Computed values

Within DFT (PBEsol), gallium antimonide (GaSb) [No. 123] (at 3 GPa) (remark: without LO-TO splitting) is found to have an ω_max(Γ) of 123 cm⁻¹. In experiments on GaSb (zinc blende, F-43m) at ambient pressure, the highest zone-centre phonon is 225.6 cm⁻¹ (Raman scattering).
Within optB88-vdW, WC-type niobium mononitride [No. 187] is found to have a cell volume per atom of 11.1 A^3/atom. As measured, it has a volume of 10.44 Å³/atom (diffraction).
Cr2SbCl [No. 166] was studied in PET-OMat-S (machine-learned potential) (remark: without LO-TO splitting), where its ω_max(Γ) equals 172 cm⁻¹.
Dy2CF2 [P-3m1] was studied in DFT (PBEsol), where its enthalpy of formation equals -2.37 eV atom⁻¹.
alpha-sodium cobalt oxide was studied in GW (G0W0@PBE), where its computed Eg^dir equals 1.796 eV.
Hf2In2O7 [No. 12] was studied in r2SCAN meta-GGA (remark: doubtful: it includes the strain energy of another functional's geometry), where its enthalpy of formation equals -2.72 eV atom⁻¹.
Within vdW-DF, yttrium niobate (YNbO4) [No. 115] (at 10 GPa) is found to have a mh* (harmonic average over directions) of 1.323 m₀.
InAgAsCl [No. 156] (-2% biaxial strain parallel to (0001)) was studied in BLYP, where its E_strain equals 5.450 meV per atom and its ⟨σ∥⟩ (tension positive) equals -1.347 GPa.
fluorite cerium dioxide (biaxially strained by +2% in the (111) plane, cell otherwise fixed) was studied in SevenNet-0 (machine-learned potential), where its E_strain equals 11.90 meV per atom and its ⟨σ∥⟩ (tension positive) equals 6.699 GPa.
Within HSE06 hybrid DFT, ordered ReS0.5Se1.5 [No. 164] is found to have a computed E_gap of 0.00 eV.
Within DFT-LDA, SnTiO2Te [Pmm2] is found to have a DOS near EF (about ±0.2 eV) of 0.091 states/eV per atom.
Within DFT (PBEsol), FeMoPBi [No. 156] is found to have a magnetization M of 0.34 Bohr magnetons per atom.
AlIn2As3 [No. 119] was studied in DFT (PBEsol), where its isotropic shear modulus μ (Hill approximation) equals 29.97 GPa, its aggregate Young's modulus Y (VRH) equals 77.20 GPa, its second-order elastic constant C11 equals 107.9 GPa, its second-order elastic constant C12 equals 27.88 GPa and its second-order elastic constant C13 equals 47.33 GPa.
Ru2NbMo [No. 139] (under +5.4% shear between [001] and [110]) was studied in r2SCAN meta-GGA, where its computed E_gap equals 0.00 eV.
Co2CaGe2O8 [No. 9] was studied in r2SCAN meta-GGA, where its largest on-site spin moment equals 2.990 μ_B.
Within DFT (PBE), CrTaHfN3 [No. 44] (remark: doubtful: it includes the strain energy of another functional's geometry) is found to have an enthalpy of formation of -1.23 eV atom⁻¹.
InRbCs2F6 [No. 225] was studied in DFT-LDA, where its cell volume per atom equals 19.6 A^3/atom.
Within DFT (PBEsol), TiHfSrBaO6 [No. 216] is found to have an enthalpy of formation of -3.36 eV atom⁻¹.
NbSSe [No. 156] was studied in PBE+D3(BJ), where its computed E_gap equals 0.00 eV.
SnTiSr2O6 [No. 87] (biaxially strained by +1% in the (001) plane, cell otherwise fixed) was studied in DFT (PBEsol) (remark: doubtful), where its mh* (harmonic average over directions) equals 1.742 m₀.
Within PBE+D3(BJ), GaInNAs [No. 156] (uniaxial [0001] strain of +3%, laterally clamped) is found to have a computed E_gap of 0.00 eV.
Al3PAs2 [No. 8] was studied in r2SCAN meta-GGA (remark: doubtful), where its electron effective mass m* equals 0.32 m₀.
BiMgScSb [No. 129] was studied in DFT (PBEsol), where its DOS near EF (about ±0.2 eV) equals 0.587 states/eV per atom.
Within DFT (PBE), an atomically thin sheet of In2Sb2S3Te2Se is found to have a computed E_gap of 0.97 eV.